Computed values

With r2SCAN, we obtain for thenardite-type Cd2SiO4 a G_iso of 45.3 GPa, a stiffness matrix element C11 of 197 GPa, a stiffness matrix element C12 of 70.3 GPa, a stiffness matrix element C33 of 285 GPa and a stiffness matrix element C66 of 42.2 GPa.
Calculations on CrB-type NbB in Cmcm with r²SCAN0 yield a V/N of 11.2 A^3/atom. Experimentally, NbB (Cmcm) has a volume of 11.39 Å³/atom (diffraction).
With BEEF-vdW, we obtain for PtS in No. 131 a V/N of 19.3 A^3/atom. When it is measured, the volume is 18.36 Å³/atom (diffraction).
With optB88-vdW, we obtain for D03 Mn3Si a V/N of 11.1 A^3/atom. In the lab, Mn3Si (Fm-3m) shows a volume of 11.71 Å³/atom (diffraction).
With r²SCAN+D4, with HSE06's ε∞, we obtain for BaGd2ZnO5 in No. 62 a static dielectric constant ε0 of 20.7. In experiments on it, the static permittivity is 17.2 (ceramic, at 9.8 GHz).
With optB86b-vdW, we obtain for MgCr2O4 in No. 63 a G_iso of 101 GPa, an E_iso of 257 GPa, an isotropic Poisson ratio ν of 0.279, a stiffness matrix element C11 of 348 GPa, a stiffness matrix element C12 of 118 GPa and a stiffness matrix element C13 of 74.6 GPa.
With r²SCAN+rVV10, we obtain for LiNiPO4 in No. 62 a ΔEf of -2.21 eV per atom.
Calculations on chalcopyrite-type ZnGeP2 with LDA yield a highest vibrational frequency at Γ including longitudinal-transverse optical splitting of 399 1/cm.
With r²SCAN0, we obtain for GdPd in No. 63 a net spin moment of 3.79 μ_B/atom.
With r²SCAN+D4, we obtain for PdPb2 in I4/mcm a V/N of 23.3 A^3/atom. As measured, it has a volume of 22.95 Å³/atom (diffraction).
With optB88-vdW, we obtain for potassium red bronze (KMo3O9) a net spin moment of 0.00 μ_B/atom.
With revPBE, we obtain for rutile MnF2 a spin moment per Mn atom of 4.22 μ_B. Experiment gives MnF2 (P42/mnm) an ordered moment of 5 μB (rutile, for Mn).
With r²SCAN+D3, we obtain for TlHgCl3 in Pnma (remark: D3 may have made this false) a lattice constant a of 9.060 Å, a b of 4.314 Å and a c-axis lattice parameter of 14.138 Å. As measured, it has a = 9.16, b = 4.355, c = 14.04 Å (powder X-ray diffraction, on the paper's own axes).
With r2SCAN, we obtain for celestine (SrSO4) in Pnma (on the r2SCAN+D4 structure) (remark: of the electrons alone, at long wavelengths) a n of 1.64 and a birefringence Δn of 0.0118. As measured, SrSO4 (Pnma) has a refractive index of 1.622 (celestine) and a size of the birefringence of 0.009 (celestite, single crystal, at 589 nm).
Calculations on body-centered cubic V with revPBE yield a net spin moment of 0.00 μ_B/atom.
Calculations on cotunnite-type ThS2 with OFR2 yield a V/N of 22.0 A^3/atom. Experimentally, it has a volume of 22.29 Å³/atom (diffraction).